DFT results

In (I4/mmm) was studied in PBEsol (remark: doubtful), where its unit-cell parameter a equals 3.728 angstrom and its cell length c equals 3.674 angstrom. In experiments on In (I4/mmm), a = 3.251 Å (tetragonal, 298 K, body-centred cell).
Within GFN1-xTB (tight binding), WMo₃Se₈ (Pmm2) (+1.5% uniaxial strain along [100]) (remark: doubtful: it relaxed to a cell whose proportions differ from the given one's by over 8%) is found to have an elastic strain energy of 1.749 meV atom⁻¹ and a uniaxial tensile stress (negative in compression) of 1.890 GPa.
Within PBE, AuInO₃ (C2/c) is found to have a ΔHf of -0.79 eV/atom.
Within PBEsol, 2H-Si (+2.4% uniaxial strain along [0001]) is found to have an electron band mass of 0.27 m0. In the lab, unstrained Si (phase not stated) shows an electron mass of 0.19 m_e (lowest value of the anisotropic mass).
Cu2O (R-3m) was studied in PBEsol, where its mean atomic volume equals 20.2 Å³/atom. In the lab, Cu2O (Pn-3m) shows a volume of 12.97 Å³/atom (diffraction).
Sn₄SSe₂Te (Cm) was studied in PBEsol, where its mean atomic volume equals 26.7 Å³/atom.
sillimanite (Al₂SiO₅) (Pnma) was studied in r2SCAN, where its hole effective mass (harmonic mean over directions) equals 2.481 m0.
alpha-CsCl (Pm3̄m) (at 0.5 GPa) was studied in PBEsol, where its average high-frequency dielectric constant equals 3.025, its orientationally averaged refractive index in the long-wavelength limit equals 1.739 and its ne − no equals 0.000. As measured, CsCl (Pm-3m) at ambient pressure has an electronic permittivity of 2.6 (square of refractive index) and a refractive index of 1.639 (powder, at 589 nm, grain immersion in white light).